First-principles data

r2SCAN predicts that GaPO4 (C2221) has a calculated smallest direct gap of 5.314 eV. Experiment gives GaPO4 (P3121) a band gap of 7.1 eV. HSE06 gives double perovskite Sr2AlTaO6 (Fm-3m) (at 2 GPa) a calculated smallest direct gap of 5.227 eV. r2SCAN+D4 gives In₂BNP₂ (Cm, monoclinic) (remark: doubtful: the gap is so narrow that the bands may be crossed or inverted) a calculated smallest direct gap of 0.204 eV. PBEsol gives CaMgSF₂ (P4mm, tetragonal) a calculated smallest direct gap of 3.433 eV. PBE0 predicts that ordered Mg₀.₅Hg₀.₅S (Cm, monoclinic) has a calculated smallest direct gap of 3.111 eV. RS-DDH predicts that TiPt2S3Se3 (Cm) has a calculated smallest direct gap of 0.995 eV. rVV10 gives ZrTe₂S₆ (C2/m, monoclinic) (-3% isotropic strain within the (001) plane) a calculated smallest direct gap of 1.034 eV. rVV10 predicts that Ge₂STeSe₂ (Cm, monoclinic) has a calculated smallest direct gap of 0.332 eV. SCAN gives Ga₃P₂As (Pmn2₁, orthorhombic) a calculated smallest direct gap of 1.527 eV. LDA (VWN) predicts that NaGeP (P3m1, trigonal) has a calculated smallest direct gap of 1.247 eV. GW (G0W0 from PBE) predicts that ordered MgSe₀.₂₅Te₀.₇₅ (I4̄2m, tetragonal) (+0.8% isotropic strain within the (001) plane) has a calculated smallest direct gap of 3.471 eV. HSE06 gives cadmium germanium nitride (I4̄2d, tetragonal) (+0.8% isotropic strain within the (001) plane) a calculated smallest direct gap of 1.999 eV. HSE06 predicts that silver aluminum sulfide (P3m1, trigonal) (+0.75% isotropic strain within the (112̄0) plane) has a calculated smallest direct gap of 3.040 eV. In experiments on unstrained AgAlS2 (chalcopyrite, I-42d), the band gap is 3.13 eV. DD-r2SCANH gives disilicon dinitride oxide (Cmc2₁, orthorhombic) (+1.6% biaxial strain in (100), no Poisson relaxation) a calculated smallest direct gap of 7.894 eV. HSE06 predicts that scandium yttrium gallium nitride (ScY₃Ga₂N₆) (P3m1, trigonal) (cell parameters taken from ScIn₃Ga₂N₆) has a calculated smallest direct gap of 2.986 eV. GW (G0W0 from HSE06) gives BaH2CdO2Cl2 (P3m1) a calculated smallest direct gap of 5.676 eV.